Calculated properties

At the r2SCAN+rVV10 level, tetragonal KCuCdTe2 [I-4m2] shows a calculated density of 5.44 g cm⁻³ and a cohesive energy of the solid of 2.87 eV/atom.
According to r2SCAN, cubic Sr3B2N4 [Pm-3m] (remark: without LO-TO splitting) has a top zone-centre optical mode of 1747 cm-1.
At the r2SCAN+U level, rhombohedral LaNiO3 shows a magnetic moment per atom of 0.20 Bohr magnetons per atom.
At the r2SCAN level, orthorhombic lithium aluminum tetrafluoride [Cmc21] shows a calculated band gap of 8.21 eV.
According to r2SCAN+D3, tetragonal strontium disulfide [I4/mcm] has a calculated density of 3.56 g cm⁻³ and an E_hull (compound itself excluded from the hull) of 5 meV atom⁻¹.
In experiments on Na2ZrSe3 (C2/m), the volume is 23.81 Å³/atom (diffraction). At the r2SCAN+rVV10 level, monoclinic Na2ZrSe3 [C2/m] shows an average volume per atom of 23.5 Å³/atom.
According to r2SCAN, for the best-conducting or the mean polarisation, orthorhombic LiCaCd [Imm2] has a first plasmon energy Ep (best-conducting or mean polarisation) of 8.57 eV.
At the r2SCAN+rVV10 level, KBa4Nb3S12 [P-1] shows a magnetic moment per atom of 0.00 Bohr magnetons per atom.
At the LDA level, tetragonal BaCuTe2 [P4/nmm] shows a calculated density of 6.99 g cm⁻³ and a density of states at the Fermi energy of 0.12 per eV per atom.
According to r2SCAN, cubic NpTc3C [Pm-3m] has a spectral width of the hyperbolic region of 0.00 eV, a CIELAB chroma of 2, a CIELAB lightness of 79, a color coordinate a* of 2, a CIE 1976 colour parameter b* of 0.00 and a minimum ħω_p over polarizations of 5.36 eV.
At the r2SCAN level, RaSn(BO3)2 [R-3] shows an optical dielectric constant calculated with r2SCAN of 3.06.
According to r2SCAN+rVV10, tetragonal Na2(BF4)F [I41/amd] has a magnetic moment per atom of 0.00 Bohr magnetons per atom.
At the anisotropic Eliashberg theory in PBEsol level, tetragonal Sn2AsSe [P4/mmm] shows a superconducting critical temperature Tc (anisotropic Migdal–Eliashberg) of 8.4 K.
According to DD-r2SCANH with spin-orbit coupling, monoclinic K2NbO3(OH) [Cm] has a DD-r2SCANH minimum direct gap minus fundamental gap of 0.80 eV.
At the PET-OMAD, anharmonic (SCPH) (on a structure that the potential relaxed and DFT didn't) level, tetragonal CsK2PO4 [I-42m] (temperature: 300) shows a minimum static SCPH frequency in the supercell at 300 K with a machine-learning interatomic potential of -36 cm-1, a static ω of the softest cell-doubling phonon (T = 300 K, SCPH, ML potential) of -36 cm-1, a static SCPH frequency of the lowest zone-center optical mode (when polar) at 300 K using an MLIP of 37 cm-1 and a σ^A(300 K) from SCPH using an ML potential of 0.32.
In the lab, KBr (Fm-3m) shows a band gap of 7.4 eV. At the r2SCAN level, B2 potassium bromide shows a calculated direct gap Eg^dir of 5.05 eV.
According to r2SCAN+rVV10, cubic Ca3IrCl3 [Pm-3m] has a calculated density of 3.95 g cm⁻³, an E_hull (compound itself excluded from the hull) of 122 meV atom⁻¹ and a cohesive energy of the solid of 4.41 eV/atom.
According to HSE06, K2Ta2WO9 [Cm] has a calculated direct gap Eg^dir of 3.50 eV and a bandgap calculated with spin–orbit coupling (SOC) of 3.16 eV.
At the r2SCAN+rVV10 level, triclinic TlBaScBr6 [P-1] shows an average volume per atom of 32.1 Å³/atom.
At the r2SCAN+rVV10 level, tetragonal CsCuICl2 [I4/mcm] shows a magnetic moment per atom of 0.00 Bohr magnetons per atom.
According to r2SCAN+rVV10 with independent particles and HSE06's gap, at long wavelengths, ScCl2F [Immm] has a Δn(ω→0) in the IPA of 0.217 and a long-wavelength refractive index (IPA) of 1.76.
Measurements on K2O (cubic, Fm-3m) find a formation enthalpy of -363 kJ/mol. At the r2SCAN+rVV10 level, trigonal potassium monoxide [P-3m1] shows a formation energy per atom of -1.10 eV/atom.
At the anisotropic Eliashberg theory in r2SCAN level, hexagonal Hf4AsSe3 [P-6m2] shows a Tc (anisotropic Eliashberg, r2SCAN) of 1.0 K.
According to r2SCAN, hexagonal GdReH9 [P-6m2] has a magnetic moment per atom of 0.00 Bohr magnetons per atom.
According to r2SCAN, hexagonal ScAuSi [P-6m2] has a formation energy per atom of -0.81 eV/atom.
At the r2SCAN+rVV10 level, hexagonal BaAuBi [P63/mmc] shows a magnetic moment per atom of 0.00 Bohr magnetons per atom.
According to PBEsol, MgCu2-type ScFe2 has a ρel-ph (T = 300 K, lowest-resistivity direction) of 20.83 uOhm cm, a mean spin polarisation of the phonon-limited current of -36 %, a magnitude of the mean phonon-limited current spin polarization of 36 % and a max. current spin polarization P_max over all directions (e–ph scattering only) of 36 %.
At the PBEsol level, cubic ScRh6Ir [Fm-3m] (wavelength: 633, thickness: 10) shows a mean absorption cross section per unit volume of a small sphere in water at wavelengths from 700 to 1350 nm of 1.9 μm² per μm³ and a mean interband contribution to Im ε between 800 and 2500 nm of 80.9.
At the r2SCAN level, hexagonal Pt3AuB [P-62m] shows a calculated density of 18.36 g cm⁻³, an E_hull (compound itself excluded from the hull) of 53 meV atom⁻¹, a cohesive energy of the solid of 5.49 eV/atom and a density of states at the Fermi energy of 0.39 per eV per atom.
At the r2SCAN level, orthorhombic KAlTiO4 [Pna21] shows an average volume per atom of 16.0 Å³/atom.
According to r2SCAN, tetragonal KNaAl2Te4 [I422] has a formation energy per atom of -0.89 eV/atom.
At the r2SCAN level, hexagonal NiPdSi [P-62m] shows a formation energy per atom of -0.61 eV/atom.